Calculated properties

crystal & space group & system & functional & remark & result & observed \\
\hline
L12 ScIn$_3$ & - & uniaxial [111] strain of -3.6% & DFT-PBEsol & - & density of states within about 0.2 eV of the Fermi level 0.485 states/eV per atom; uniaxial stress, positive in tension -3.217 GPa & - \\
Co2 Fe1 Ni1 & Cmmm, orthorhombic & - & DFT (LDA) & - & density of states within about 0.2 eV of the Fermi level 0.929 states/eV per atom; mean Fermi velocity 2.985 10⁵ m/s; spin polarisation near the Fermi level -68.82 %; largest spin moment on one atom 2.701 μB & - \\
Fe1 Mn1 Ni6 & Fm$\bar{3}$m, cubic & - & DFT-r2SCAN & - & density of states within about 0.2 eV of the Fermi level 0.470 states/eV per atom; spin polarisation near the Fermi level -42.63 %; largest spin moment on one atom 3.556 μB & - \\
Co3 Fe1 Ni3 Pd1 & P$\bar{4}$m2, tetragonal & uniaxial [001] strain of -2.4% & DFT-PBEsol & - & density of states within about 0.2 eV of the Fermi level 1.117 states/eV per atom; spin polarisation near the Fermi level -68.44 %; largest spin moment on one atom 2.571 μB & - \\
C1 Si3 & R3m, rhombohedral & - & DFT-PBE & - & density of states within about 0.2 eV of the Fermi level 0.177 states/eV per atom; mean Fermi velocity 6.564 10⁵ m/s & - \\
Ga4 Mo1 & Immm, orthorhombic & at 8 GPa & revPBE & doubtful & density of states within about 0.2 eV of the Fermi level 0.170 states/eV per atom & - \\
Hg1 Pb1 S1 Se1 & Pmm2, orthorhombic & - & DFT-PBEsol & - & density of states within about 0.2 eV of the Fermi level 0.192 states/eV per atom; mean Fermi velocity 6.443 10⁵ m/s & - \\
Ni6As2P & P-6 & +0.75% biaxial strain in the (0001) plane & DFT-PBEsol & doubtful: the k-mesh, or the interpolation on it, may be too coarse & density of states within about 0.2 eV of the Fermi level 0.654 states/eV per atom & - \\
rock salt hafnium(III) nitride & Fm$\bar{3}$m, cubic & - & r²SCAN+SOC & - & density of states within about 0.2 eV of the Fermi level 0.288 states/eV per atom; mean Fermi velocity 11.05 10⁵ m/s & - \\
Ga1 Ge2 Sb1 Te5 & P3m1, trigonal & (0001) in-plane biaxial strain of -0.75% & PBE+rVV10L & - & density of states within about 0.2 eV of the Fermi level 0.341 states/eV per atom & - \\
FePtPdNi & Pmmm & - & DFT-PBEsol & - & density of states within about 0.2 eV of the Fermi level 0.855 states/eV per atom; mean Fermi velocity 3.182 10⁵ m/s; spin polarisation near the Fermi level -53.73 %; largest spin moment on one atom 3.092 μB & - \\
BaY2Zr & P-6m2 & +1% uniaxial strain along [1-100], other dimensions held & DFT-PBEsol & - & density of states within about 0.2 eV of the Fermi level 1.363 states/eV per atom; energy relative to the unstrained cell 0.513 meV/atom; uniaxial stress, positive in tension 0.609 GPa & - \\
Al2 Co1 & P$\bar{3}$m1, trigonal & - & DFT-r2SCAN & - & density of states within about 0.2 eV of the Fermi level 0.451 states/eV per atom; mean Fermi velocity 5.364 10⁵ m/s; spin polarisation near the Fermi level -25.14 %; largest spin moment on one atom 1.086 μB & - \\
Cd1 Pb1 Se2 & P$\bar{6}$m2, hexagonal & - & DFT (LDA) & doubtful & density of states within about 0.2 eV of the Fermi level 0.036 states/eV per atom & - \\
Cu3 Ni3 Sn2 & P$\bar{6}$m2, hexagonal & +1.5% [11$\bar{2}$0]/[1$\bar{1}$00] shear strain & DFT-PBEsol & - & density of states within about 0.2 eV of the Fermi level 0.519 states/eV per atom; energy relative to the unstrained cell 0.432 meV/atom; shear stress 0.708 GPa & - \\
Co1 Hf2 Ni3 Si4 & C222, orthorhombic & - & DFT-PBEsol & - & density of states within about 0.2 eV of the Fermi level 0.556 states/eV per atom; spin polarisation near the Fermi level 2.18 %; largest spin moment on one atom 0.513 μB & - \\
Hf2HgN2 & P4mm & on the lattice of Ti2HgN2 & DFT-PBE & - & density of states within about 0.2 eV of the Fermi level 0.306 states/eV per atom & - \\
LaFe3Si2 & P6/mmm & on the lattice of LaRu3Si2 & WC & - & density of states within about 0.2 eV of the Fermi level 1.079 states/eV per atom; spin polarisation near the Fermi level -50.41 %; largest spin moment on one atom 1.375 μB & - \\
Ge3 La1 Rh1 & I4mm, tetragonal & (110) in-plane biaxial strain of -1.2% & DFT-PBEsol & - & density of states within about 0.2 eV of the Fermi level 0.339 states/eV per atom; energy relative to the unstrained cell 3.359 meV/atom; mean in-plane stress, positive in tension -2.308 GPa & - \\
Co1 Fe1 & R$\bar{3}$m, rhombohedral & - & DFT-PBEsol & - & density of states within about 0.2 eV of the Fermi level 1.125 states/eV per atom; mean Fermi velocity 2.803 10⁵ m/s; spin polarisation near the Fermi level -65.62 %; largest spin moment on one atom 2.568 μB & Co1 Fe1 (Pm-3m): ordered moment 2.9 μB (for Fe, ordered alloy, neutron diffraction and magnetometer) \\
NiCoSi4 & R-3m & - & DFT-PBE & - & density of states within about 0.2 eV of the Fermi level 0.189 states/eV per atom & - \\
B2 VRu & Pm$\bar{3}$m, cubic & (001) in-plane biaxial strain of -1% & DFT (LDA) & - & density of states within about 0.2 eV of the Fermi level 1.497 states/eV per atom; mean Fermi velocity 3.222 10⁵ m/s; energy relative to the unstrained cell 2.583 meV/atom; mean in-plane stress, positive in tension -3.002 GPa & - \\
Ag3 H4 Li1 Pt2 & C2, monoclinic & - & DFT-PBE & - & density of states within about 0.2 eV of the Fermi level 0.120 states/eV per atom & - \\
B4 Co1 Fe3 & Pm, monoclinic & uniaxial [001] strain of +2% & DFT-PBE & - & density of states within about 0.2 eV of the Fermi level 0.670 states/eV per atom; spin polarisation near the Fermi level -68.72 %; largest spin moment on one atom 1.362 μB; energy relative to the unstrained cell 2.189 meV/atom; uniaxial stress, positive in tension 4.620 GPa & - \\
CsCl-type nickel monoaluminide & - & - & LDA+SOC & - & density of states within about 0.2 eV of the Fermi level 0.409 states/eV per atom; mean Fermi velocity 7.136 10⁵ m/s & - \\
beta-manganese(IV) oxide & - & +6.75% [100]/[001] shear strain & DFT-PBEsol & - & density of states within about 0.2 eV of the Fermi level 0.255 states/eV per atom; largest spin moment on one atom 2.422 μB; energy relative to the unstrained cell 19.72 meV/atom; shear stress 10.29 GPa & unstrained MnO2 (P42/mnm): ordered moment 2.34 μB (for Mn) \\
hcp hafnium metal & - & - & DFT-r2SCAN & - & density of states within about 0.2 eV of the Fermi level 0.672 states/eV per atom & - \\
ZrSnTe4 & P-4m2 & - & AM05 & - & density of states within about 0.2 eV of the Fermi level 0.542 states/eV per atom & - \\
Al1 Ga3 N3 P1 & P3m1, trigonal & - & DFT-PBE & - & density of states within about 0.2 eV of the Fermi level 0.053 states/eV per atom & - \\
C1 Pb1 Sc3 & Pm$\bar{3}$m, cubic & - & DFT-PBEsol & - & density of states within about 0.2 eV of the Fermi level 0.500 states/eV per atom; shear modulus (Hill average) 83.88 GPa; Young's modulus (Hill average) 199.0 GPa; elastic constant C11 232.4 GPa; elastic constant C12 42.36 GPa; elastic constant C44 77.17 GPa & - \\
Cu2 Mg3 O5 & I4/mmm, tetragonal & - & revPBE & - & density of states within about 0.2 eV of the Fermi level 0.269 states/eV per atom & - \\
Si4 W1 Zr1 & C2/m, monoclinic & fixed NbWSi$_4$ cell & DFT-PBE & - & density of states within about 0.2 eV of the Fermi level 0.318 states/eV per atom & - \\